DFT results

[RPBE] ordered In0.75Al0.25N (space group Cm, No. 8): calculated Eg^dir = 0.340 eV
[PET-OMAD-S (machine-learned potential)] δ′-niobium nitride (space group P63/mmc, No. 194): average volume per atom = 10.4 Å³ per atom [measured: volume 10.55 Å³/atom (diffraction)]